Computed values

- monoclinic F6 La1 Lu1 (P2/m, No. 10), In incorporated on the La sublattice, 1 out of 4: GGA-PBE (remark: doubtful: it includes the strain energy of another functional's geometry) substitutional energy 6.77 eV
- beta-indium(II) selenide, two-dimensional (2D) nanosheet, 1-layer: HSE06@PBE calculated E_gap 2.32 eV; vs observed: InSe (P63/mmc): band gap = 1.34 eV (as the energy of the lowest free exciton, at 17 K, by optical absorption, on a single crystal)